Within HSE06, beta-cristobalite SiO2 [I-42d] (ε_biax = +4.5% in the (110) plane) (remark: without LO-TO splitting) is found to have a highest optical phonon frequency at Γ of 1173 1/cm. In experiments on unstrained SiO2 (rutile (stishovite), P42/mnm), the highest zone-centre phonon is 967 cm⁻¹ (Raman scattering). Within PBEsol+D3(BJ), rhombohedral Ga2Al3PBi4 [R3m] is found to have a formation energy per atom of 0.10 eV/atom. Within r2SCAN, trigonal PbSi2Ge3 [P3m1] is found to have an average volume per atom of 24.4 Å³/atom. Within PET-OMat-S (machine-learned potential), monoclinic K2NaTlI4 [P2/m] is found to have a softest optical mode frequency at q = 0 (negative if unstable) of 25.36 1/cm. Within N12-SX, rhombohedral BaBiAsB2O7 [R3] (remark: doubtful: it includes the strain energy of another functional's geometry) is found to have an enthalpy of mixing ΔH_mix from the R32 end members BaAs2B2O7 and BaBi2B2O7 of -2.899 meV atom⁻¹. tetragonal Hf4CoMg [P4/mmm] was studied in optPBE-vdW, where its average volume per atom equals 20.1 Å³/atom. Within HSE06, monoclinic Ba3SrAg4S6 [Cm] is found to have a formation energy per atom of -1.37 eV/atom. Within PBEsol, trigonal Sc3PtZn2 [P-3m1] is found to have a formation energy per atom of -0.69 eV/atom. Within PET-OMat-S (machine-learned potential), Nb2TaMo3 [P4mm] is found to have a c44 of 52.61 GPa, a Poisson's ratio (Hill) of 0.360, a longitudinal sound velocity vl (polycrystalline) of 5.311 km/s, a transverse sound velocity vt of the polycrystalline aggregate of 2.485 km/s and a Debye temperature (elastic) of 324.4 K. rhombohedral Ag2TeCl6 [R-3] was studied in HSE06+D3(BJ) (remark: without LO-TO splitting), where its highest optical phonon frequency at Γ equals 293 1/cm. ZnSe [P63mc] was studied in PET-OMAD-S (machine-learned potential), where its average volume per atom equals 22.4 Å³/atom. In experiments on ZnSe (F-43m), the volume is 22.55 Å³/atom (diffraction). Within PBEsol, trigonal InGa2N3 [P3m1] is found to have a formation energy per atom of -0.32 eV/atom. CdSiN2 [I-42d] (at 15 GPa) was studied in PBEsol+U, where its direction-averaged optical dielectric constant equals 5.628, its orientationally averaged refractive index in the long-wavelength limit equals 2.372 and its refractive index difference ne − no equals -0.066. Within vdW-DF2, monoclinic Rb2KPdCl5F [Cm] is found to have an average volume per atom of 28.6 Å³/atom. Within r2SCAN, tetragonal SrSnN2 [I-42d] is found to have a calculated bandgap energy of 1.59 eV. tetragonal Ag2CdSiSe4 [I-42m] (uniaxial ε_[001] = +1%, ε⊥ = 0) was studied in B3LYP+SOC, where its calculated bandgap energy equals 1.42 eV. cubic ScCo4Zn [F-43m] (ε_[111] = +3%, uniaxial) was studied in r2SCAN+rVV10, where its calculated bandgap energy equals 0.00 eV. BeZn3SeTe3 [Pmm2] was studied in PET-MAD-S 1.6+D3(BJ) (machine-learned potential), where its average volume per atom equals 24.9 Å³/atom. KRhS2 [P-3m1] was studied in r2SCAN, where its average volume per atom equals 20.2 Å³/atom. orthorhombic Zr2TiNb6 [Fmmm] (3 GPa) was studied in r2SCAN (remark: without LO-TO splitting), where its highest optical phonon frequency at Γ equals 192 1/cm. Within PBEsol, tetragonal Ba2MoCuN [P4/mmm] is found to have a mass per unit volume of 5.967 g/cm3, an avg. NN distance rNN of 2.599 angstrom, a length of lattice vector a of 5.646 angstrom, a c of 3.913 angstrom and a mean bond length between the Mo site and its 2 nearest neighbours of 1.956 angstrom. rhombohedral ordered ScSe0.5Te0.5 [R-3m] was studied in HSE06, where its calculated bandgap energy equals 0.00 eV. orthorhombic ordered Hg0.25Cd0.75Te [Pmm2] was studied in PET-OMAD-S (machine-learned potential), where its maximum zone-centre vibrational frequency of the computational cell equals 153.8 1/cm. Within HSE06, monoclinic Li2Pb2S3 [C2/m] is found to have a softest optical mode frequency at q = 0 (negative if unstable) of 42.33 1/cm. Within MACE-MPA-0 (machine-learned potential), orthorhombic CdZn4SeTe4 [Imm2] is found to have an incompressibility of 45 GPa. trigonal Mg3Cd3S4Te2 [P3m1] was studied in PBEsol, where its c13 equals 34.63 GPa, its c33 equals 82.83 GPa, its c44 equals 11.88 GPa, its Poisson's ratio (Hill) equals 0.362, its longitudinal sound velocity vl (polycrystalline) equals 4.138 km/s and its transverse sound velocity vt of the polycrystalline aggregate equals 1.925 km/s. rhombohedral In7PAs6 [R3m] (ε_[11-20] = +1%, uniaxial) was studied in SevenNet-0+D3(BJ) (machine-learned potential), where its softest optical mode frequency at q = 0 (negative if unstable) equals 22.71 1/cm. Ba3Cd3SbAs2H3 [R3] was studied in PBEsol, where its calculated direct gap Eg,dir equals 1.009 eV. Within PBEsol, α-SnS (biaxially strained by -2.25% in the (001) plane, cell otherwise fixed) (remark: doubtful: it relaxed to a cell whose proportions differ from the given one's by over 8%) is found to have an energy relative to the unstrained structure of 8.993 meV atom⁻¹ and a mean in-plane normal stress in the tension-positive convention of -2.710 GPa. Within r2SCAN, orthorhombic TaV2MoP4 [Pmm2] is found to have a mass per unit volume of 7.348 g/cm3, an avg. NN distance rNN of 2.426 angstrom, a length of lattice vector a of 3.187 angstrom, a b of 3.214 angstrom, a c of 11.09 angstrom and a mean bond length between the V site and its 6 nearest neighbours of 2.410 angstrom. trigonal Cs2CoS2F [P-3m1] (ε_[0001] = +2.25%, uniaxial) was studied in SOGGA11, where its average volume per atom equals 25.4 Å³/atom. Within PET-OMat-S+D3(BJ) (machine-learned potential), tetragonal In2Al5As7 [I-4m2] is found to have a formation energy per atom of -0.33 eV/atom.